Calculated properties

Compound & Space group & Case & lab value & Theory & Remark & Result \\
\hline
ScHf & P-6m2 & - & - & PBEsol & - & magnetization M 0.00 μB per atom \\
rock salt ScN & - & treated as non-magnetic & ScN (Fm-3m): volume 10.94 Å³/atom (diffraction) & r2SCAN+rVV10 & - & average volume per atom 11.3 Å³/atom \\
Rh & #225 & - & shear modulus 153 GPa, Young's modulus 386 GPa (293 K, 99% purity) & r2SCAN+rVV10 & - & G-modulus 170 GPa; E-modulus 428 GPa \\
LiLa3Te4 & I4/mmm & - & - & r2SCAN+rVV10 & - & formation energy -1.72 eV atom⁻¹ \\
Rb$_{3}$NbTe$_{2}$Se$_{2}$ & #42 & (011) slab & - & r2SCAN+rVV10 & - & surface energy γ 0.31 J/m^2 \\
Ti$_{2}$TaMo$_{2}$ & #166 & (10$\bar{1}$1) slab & - & r2SCAN & - & surface energy γ 2.76 J/m^2 \\
Tm2Si2O7 & C2/m & neutral O vacancy & - & r2SCAN & 4f moments left out & total magnetic moment difference (cell with one vacancy minus perfect cell) 0.00 Bohr magnetons \\
YZrSb & #139 & (001) slab & - & r2SCAN & - & workfunction 2.41 eV \\
CaAlO(BO$_{3}$) & #37 & - & - & r2SCAN+rVV10 & - & G-modulus 29 GPa; E-modulus 79 GPa \\
chalcopyrite CdSiAs2 & I-42d & - & - & HSE06 with spin-orbit coupling where it matters, at 300 K & - & HSE06 hole DOS mass 0.30 m_e \\
K$_{2}$VS$_{2}$F & #164 & - & - & HSE06 & - & computed band gap 1.66 eV \\
AgSn$_{2}$As$_{3}$ & #9 & - & - & r2SCAN+rVV10 & - & magnetization M 0.00 μB per atom \\